First-principles data

monoclinic Pb₆S₃SeTe₂ (#12), shear strain of +1.8% between the [010] and [100] directions; DD-RSH-CAM; calculated smallest direct gap: 0.691 eV
trigonal SnHf₂S₄Se₂ (#164); SCAN+rVV10; electron effective mass m*: 0.50 m_e
B1 indium(III) nitride; PET-OMAD-S (machine-learned potential); polycrystalline Poisson's ratio ν (Hill average): 0.257; v_L (polycrystal): 5.989 km s⁻¹; shear sound speed (polycrystalline): 3.424 km s⁻¹; Debye characteristic temperature from elastic data: 487.1 K; vs experiment: InN (P63mc): Debye temperature 660 K (298 K)
CdZn5S3Se3 (P3m1); Stillinger-Weber (force field); atomic volume: 22 Å^3/atom
orthorhombic Ga₃AsN₂ (#36); HSE06 hybrid DFT; E_form: -0.3 eV atom⁻¹
hexagonal titanium monocarbide (TiC) (#187); DFT (PBEsol); atomic volume: 11 Å^3/atom; vs experiment: TiC (Fm-3m): volume 10.13 Å³/atom (diffraction)
GaIn3As4 (P-3m1); HSE12s; density of states within about 0.2 eV of the Fermi energy: 0.308 states/eV per atom
trigonal InLaSi₂ (#164); DFT-LDA; atomic volume: 22 Å^3/atom
monoclinic Lu₂B₂O₄SeS (#8); HSE06 hybrid DFT; calculated smallest direct gap: 4.309 eV
Sn4SSe2Te (P4mm); DFT (PBEsol); lowest Γ-point phonon frequency excluding acoustic modes (imaginary reported as negative): -70.26 cm^-1
orthorhombic PbZn₂O₄ (#65), lattice fixed to that of Zn₂SnO₄; WC (remark: doubtful: the gap is so narrow that the bands may be crossed or inverted); calculated band gap E_g: 0.1 eV
Ga4SiO8 (C2/m), +3% biaxial strain in the (001) plane; PET-OMAD-S (machine-learned potential); strain energy: 18.35 meV atom⁻¹; average of the two in-plane principal stresses (tension taken as positive): 9.175 GPa